Calculated properties

According to PBEsol+U, monoclinic Be$_{2}$CdSe$_{4}$Zn (space group #6) (remark: doubtful) has a reciprocal of the direction-averaged inverse hole effective mass of 0.680 m_e.
At the PET-OMAD-S (machine-learned potential) level, calcite-type BO$_{3}$Sc (space group #167) shows a B$_{0}$ of 167 GPa. In experiments on it, the bulk modulus is 166 GPa (synchrotron powder XRD in a diamond anvil cell at room temperature).
According to HSE06+D3, trigonal Al$_{2}$Mg$_{2}$S$_{2}$Se$_{3}$ (space group #164) (under uniaxial strain of -3% in the [1$\bar{1}$00] direction) has a calculated energy band gap of 2.05 eV.
According to PET-OMat-S (machine-learned potential), SrCa2Ga2As4 (space group C2/m) has a frequency of the lowest Γ-point optical mode (negative values denote imaginary frequencies) of 70.65 cm^-1.
At the r²SCAN level, orthorhombic Hf$_{2}$Sn (space group #65) shows a longest center-to-vertex distance in the Hf coordination polyhedron of 3.308 angstrom.
At the evGW0@PBEsol level, tetragonal Mg$_{2}$SeTe (space group #122) shows a calculated minimum direct energy gap of 3.622 eV.
At the PET-OMAD-S (machine-learned potential) level, hexagonal BeKP (space group #194) shows a frequency of the lowest Γ-point optical mode (negative values denote imaginary frequencies) of 93.18 cm^-1, a mean phonon thermal conductivity κ$_{ph}$ at a temperature of 300 K of 12.69 W/m-K, a lattice thermal conductivity κ$_{⊥}$ (normal to c) at 300 K of 17.00 W/m-K, a lattice contribution to the c-axis thermal conductivity at 300 K of 4.058 W/m-K and a direction-averaged lattice contribution to the thermal conductivity at 300 K with every element isotopically pure of 12.77 W/m-K.
According to HSE, delafossite CuO$_{2}$Y (space group #166) (under uniaxial strain of -1% in the [11$\bar{2}$0] direction) has a calculated minimum direct energy gap of 4.016 eV.